Computed values

Task: estimate the r²SCAN result for Y₂ScAlO₆ (space group C2/m, No. 12) (remark: doubtful: the cell and its end members may not have kept one structure).
Answer: alloy formation enthalpy from the Imma parent compounds YScO₃ and YAlO₃ 16.66 meV atom⁻¹

Task: estimate the PBEsol result for Ti₂GaO (space group R3m, No. 160).
Answer: elastic constant C13 132.3 GPa, elastic constant C33 280.4 GPa, elastic constant C44 86.04 GPa, Poisson's ratio (Voigt–Reuss–Hill average) 0.301, aggregate compressional wave velocity V_P 6.704 km s⁻¹ and polycrystalline transverse sound velocity 3.577 km s⁻¹

Task: estimate the r²SCAN+rVV10+SOC result for In4GeSb2S (space group I-42m).
Answer: volume 31.0 Å³/atom

Task: estimate the WC result for NiB (nickel monoboride) (space group Pnma, No. 62) (remark: doubtful: it includes the strain energy of another functional's geometry).
Answer: formation energy from the elements -0.29 eV per atom
Experiment gives NiB (orthorhombic, Cmcm) a formation enthalpy of -46.4 kJ/mol, or -0.24 eV/atom (298 K).

Q: What does HSE12 give for Ga2Te5 (space group I4/m) (remark: without LO-TO splitting)?
A: The highest optical phonon frequency at Γ is 240 cm^-1.

Q: What does PBEsol give for AcLuS₃ (space group Cmcm, No. 63) (remark: doubtful)?
A: The ε_s is 18.1.

Task: estimate the r²SCAN+rVV10 result for Pb₆S₃Se₂Te (space group P3m1, No. 156) (remark: doubtful).
Answer: CBM effective mass 0.36 m_0

Q: What does r²SCAN give for HgSc₂Se₂Te₂ (space group C2, No. 5) (+3% (001) biaxial strain, out-of-plane dimension fixed)?
A: The lowest q = 0 optical phonon frequency ν_opt (minus sign if imaginary) is 19.34 cm^-1, the mean high-frequency relative permittivity is 6.772 and the isotropically averaged refractive index n(λ → ∞) is 2.602.

Q: What does r²SCAN give for MgVPd₂ (space group P4/mmm, No. 123)?
A: The volume is 14.7 Å³/atom.

Q: What does HSE06 give for ZnWO₄ (zinc tungstate) (space group I4₁/a, No. 88)?
A: The volume is 11.7 Å³/atom.
Measurements on ZnWO4 (P2/c) find a volume of 11.03 Å³/atom (diffraction).

Q: What does r²SCAN+D3(BJ) give for BaSiF₆ (barium hexafluorosilicate) (space group Fm3̄m, No. 225) (+3% biaxial strain parallel to (001))?
A: The ε_s is 5.2.

Q: What does B3LYP give for K₄PtP₂S₈ (space group P1̄, No. 2)?
A: The lowest q = 0 optical phonon frequency ν_opt (minus sign if imaginary) is 41.47 cm^-1.

Task: estimate the rVV10 result for Hf2PtSSe5 (space group P3m1).
Answer: theoretical energy band gap 0.23 eV

Task: estimate the HSE06 result for Cu2SnGeTe4 (space group I-42m).
Answer: formation energy from the elements -0.12 eV per atom

Task: estimate the PBEsol result for Ba2Cu2Cd2S5 (space group C2/m) (-1% uniaxial strain along [001]) (remark: without LO-TO splitting).
Answer: highest optical phonon frequency at Γ 300 cm^-1

Task: estimate the LDA result for PtPd₂Cd (space group P4/mmm, No. 123).
Answer: volume 15.1 Å³/atom